zirconium palladium silicide Zr₂PdSi₂ (space group #71)
functional: BEEF-vdW
volume: 17.2 Å3/atom

magnesium cadmium tin oxide MgCdSn₂O₆ (space group #6)
functional: AK13
electron band mass: 0.39 m_e

barium zinc germanide BaZnGe (space group #194)
functional: r2SCAN
volume: 27.6 Å3/atom
expt.: volume = 27.68 Å³/atom (diffraction)

beta-tellurium(VI) oxide, +3% uniaxial strain along [0001]
functional: PBEsol
remark: doubtful
mean clamped-ion dielectric constant: 5.508
direction-averaged n(0): 2.347

LuTaC2 (space group R-3m)
functional: PET-OMat-S (machine-learned potential)
remark: without LO-TO splitting
highest optical phonon frequency at Γ: 682 cm-1

Sc3Se (space group Cmcm)
functional: r2SCAN
density of states within about 0.2 eV of the Fermi energy: 0.978 states/eV per atom
arithmetic mean of the Voigt and Reuss shear moduli: 43.33 GPa
VRH Young's modulus: 108.5 GPa
Poisson's ratio νH in the Hill approximation: 0.252
aggregate compressional wave velocity VP: 5.607 km/s
vt (polycrystal): 3.231 km/s

RhCuTe4 (space group P2/m), at 4 GPa
functional: r2SCAN
density of states within about 0.2 eV of the Fermi energy: 0.384 states/eV per atom

Hf2Pt2Se7Te (space group P3m1), at 4 GPa
functional: r2SCAN+rVV10
volumetric change: -9.014 %